First-principles data

We ran PBE on CsAgO (space group I4/mmm) (on the lattice of RbAgO) and found that its electron band mass is 0.38 m₀.

When YAH (YAlO₃) (+4.5% biaxial strain in the (11-20) plane) is calculated with vdW-DF-C09, the E_strained − E_unstrained is 40.74 meV/atom and the mean in-plane stress σ∥ (positive = tensile) is 12.16 GPa.

We ran PBE+D3(BJ) on ordered Al₂Se₁.₅Te₁.₅ (space group P2/m, no. 10) and found that its unit-cell parameter a is 6.611 Å, its lattice constant b is 3.821 Å, its unit-cell parameter c is 9.595 Å, its density ρ is 5.086 g/cm^3, its mean nearest-neighbor separation is 2.587 Å and its conventional unit cell angle β is 101.4 °.

We ran SevenNet-0 (machine-learned potential) on CoNi₂Ge₆ (space group P-3m1, no. 164) and found that its V/N is 15.6 A^3/atom.

When a nanosheet of ordered W₀.₅Mo₀.₅Te₂ (-0.8% biaxial strain in its plane) is calculated with Stillinger-Weber (force field), the E_strained − E_unstrained is 1.568 meV/atom and the average in-plane stress (tensile positive) is -0.867 N/m.

When LaCrTeO6 (space group P-31c) is calculated with MACE-MPA-0 (machine-learned potential), the V/N is 13.7 A^3/atom.

When Mn4N (Pm-3m) is measured, the ordered moment is 0.9 μB (perovskite type, for Mn, Mn(f) site, antiparallel to Mn(e)). We ran r2SCAN on Mn₄N (space group Pm-3m, no. 221) and found that its density of electronic states g(E) within roughly 0.2 eV on either side of the Fermi level is 0.807 states/eV per atom, its near-EF spin polarization is 35.87 % and its maximum atom-resolved spin moment is 3.452 μ_B.

As measured, Na2Se (Fm-3m) has a formation enthalpy of -342 kJ/mol (298 K, thermochemical tables). When Na₂Se (space group P6₃/mmc, no. 194) is calculated with MACE-MPA-0 (machine-learned potential), the formation enthalpy is -1.00 eV per atom.

When In₂AlGaSSe₃ (space group P3m1, no. 156) is calculated with HSE06@PBE, the theoretical minimum direct band gap is 1.317 eV.

We ran PBEsol on Ba₂TiSnO₆ (space group Pmm2, no. 25) (on the lattice of Pb2TiSnO6) and found that its mean nearest-neighbor separation is 2.117 Å and its Ba-site bond length averaged over the 8 nearest neighbours is 2.824 Å.

When Fe₅Ni (space group Cmmm, no. 65) is calculated with PBE, the distance from Fe to its farthest first-shell neighbor is 2.488 Å.

When CoIr₂NiAl₄ (space group I4mm, no. 107) is calculated with PBEsol, the formation enthalpy is -0.78 eV per atom.

We ran GFN1-xTB (tight binding) on Bi3SbSeTe5 (space group Cm) and found that its V/N is 29.3 A^3/atom.

When Sc₂InGaO₆ (space group P-3m1, no. 164) (-0.75% uniaxial strain along [0001]) is calculated with SevenNet-l3i5 (machine-learned potential), the V/N is 12.6 A^3/atom.

We ran SevenNet-l3i5 (machine-learned potential) on MnP-type NiSi (space group Pnma, no. 62) (-1.5% biaxial strain in the (001) plane, other dimensions held) and found that its E_strained − E_unstrained is 7.739 meV/atom and its mean in-plane stress σ∥ (positive = tensile) is -7.105 GPa.

When Mg₆Zn₂AlN (space group P4/mmm, no. 123) is calculated with PET-OMat-S (machine-learned potential), the G_Hill is 10.10 GPa, the Hill-averaged Young's modulus is 27.71 GPa, the elastic tensor component C11 is 83.20 GPa, the elastic tensor component C12 is 9.48 GPa, the elastic tensor component C13 is 10.88 GPa and the elastic tensor component C33 is 96.55 GPa.

When KScTi2O6 (space group Amm2) is calculated with TPSS (remark: doubtful), the electron band mass is 2.03 m₀.

We ran PBEsol on SnSi₂Ge₃ (space group P3m1, no. 156) (at 1 GPa) and found that its V/N is 23.2 A^3/atom.

In experiments on unstrained Ag2Se (P212121), the volume is 19.80 Å³/atom (diffraction). When Ag2Se (space group Fm-3m) (-2.4% biaxial strain in the (001) plane) is calculated with PBEsol, the V/N is 21.4 A^3/atom.

When TiIr₃O₈ (space group P2/m, no. 10) is calculated with LDA, the density of electronic states g(E) within roughly 0.4 eV on either side of the Fermi level is 0.395 states/eV per atom.

We ran PBEsol on Hf₂Ti₃CN₄ (space group R-3m, no. 166) and found that its V/N is 10.3 A^3/atom.

We ran PBEsol on LiMn₃Fe₂O₈ (space group R3m, no. 160) (at 6 GPa) and found that its magnetization M is 0.86 μB/atom.

When NaBr₂Cl (space group P4/mmm, no. 123) is calculated with HSE06@PBE, the theoretical energy gap is 2.31 eV.

When a nanosheet of TiF₃ (-2% biaxial strain in its plane) is calculated with r2SCAN, the valence band maximum below the vacuum level is 5.22 eV.